Simulation summary

cubic F6NaRb2Sn (Fm-3m, No. 225) was studied in DFT-r2SCAN, where its net magnetic moment equals 0.00 μB/atom.

tetragonal Be2CuPd (P4/mmm, No. 123) was studied in DFT-r2SCAN, where its volume equals 10.4 Å³/atom.

Within DFT (LDA), orthorhombic Gd2Mg3Tl3 (Cmmm, No. 65) is found to have a density of 8.81 g/cm³ and a states at Fermi level of 0.64 per eV per atom.

K5Ti3O8 (P-1) was studied in r2SCAN+rVV10, where its formation energy equals -2.56 eV/atom.

Within r2SCAN+rVV10, tetragonal Na2Se (P4/nmm, No. 129) is found to have a formation energy of -1.19 eV/atom. In the lab, Na2Se (Fm-3m) shows a formation enthalpy of -337.7 kJ/mol (298.15 K).

Within r2SCAN+rVV10, orthorhombic ClHg (Cmcm, No. 63) is found to have a density of 7.43 g/cm³, an energy above competing phases of -107 meV/atom and a cohesive energy of 1.77 eV/atom. In experiments on Hg2Cl2 (I4/mmm), the cohesive energy is 631.21 kJ/mol, or 1.6355 eV per atom (enthalpy of atomisation at 298.15 K). In experiments on Hg2Cl2 (calomel, I4/mmm), the density is 7.2 g/cm³.

Within r2SCAN+rVV10, monoclinic B2O3 (Cc, No. 9) is found to have a bulk modulus of 57 GPa. In experiments on B2O3 (Cmc21), the bulk modulus is 169 GPa (powder, synchrotron X-ray diffraction in a diamond anvil cell).

hexagonal CrLi2O3 (P6122, No. 178) was studied in r2SCAN+U, where its density equals 3.19 g/cm³ and its energy above competing phases equals 5 meV/atom.